First-principles data

Within CHGNet 0.3.0+D3(BJ) (machine-learned potential), polar orthorhombic hafnium oxide in No. 29 is found to have a mean atomic volume of 11.1 Å³ per atom. In the lab, HfO2 (P21/c) shows a volume of 11.53 Å³/atom (diffraction).
trigonal AlInPAs in No. 156 (-2.4% biaxial strain in the (0001) plane) was studied in PET-OMAD-S (machine-learned potential), where its mean atomic volume equals 23.3 Å³ per atom.
B20 iron monosilicide (+1% biaxial strain in the (111) plane) was studied in PET-MAD-S 1.6 (machine-learned potential), where its mean atomic volume equals 10.9 Å³ per atom.
ferruccite (sodium tetrafluoroborate) was studied in DFT (LDA), where its mean atomic volume equals 10.6 Å³ per atom. As measured, it has a volume of 12.11 Å³/atom (diffraction).
Within PET-OMat-S (machine-learned potential), hexagonal Mg4As2Se in No. 187 is found to have a mean atomic volume of 27.9 Å³ per atom.
trigonal ZnGeN2 (zinc germanium nitride) in No. 156 was studied in DFT (PBE), where its mean atomic volume equals 12.1 Å³ per atom. Measurements on ZnGeN2 (Pna21) find a volume of 11.40 Å³/atom (diffraction).
Within rigid-ion Morse (force field), tetragonal ZrO2 (zirconia) in No. 137 (-0.75% biaxial strain in the (110) plane) (remark: doubtful) is found to have a mean atomic volume of 10.9 Å³ per atom. When unstrained ZrO2 (P42/nmc) is measured, the volume is 11.13 Å³/atom (diffraction).
Within DFT (PBE), cubic AgO2 in No. 227 is found to have a mean atomic volume of 15.8 Å³ per atom.
orthorhombic NbTaAg2S6 in No. 26 was studied in rev-vdW-DF2, where its mean atomic volume equals 22.2 Å³ per atom.
Ti in Fm-3m was studied in PET-OMat-S (machine-learned potential), where its mean atomic volume equals 17.2 Å³ per atom. Measurements on Ti (P63/mmc) find a volume of 17.66 Å³/atom (diffraction).
Within Stillinger-Weber (force field), Zn2SSe in P3m1 (+4.5% biaxial strain in the (0001) plane) is found to have a mean atomic volume of 22.5 Å³ per atom.
Within BLYP, hexagonal GaAs (gallium arsenide) in No. 194 is found to have a mean atomic volume of 22.0 Å³ per atom. Experimentally, GaAs (F-43m) has a volume of 22.59 Å³/atom (diffraction).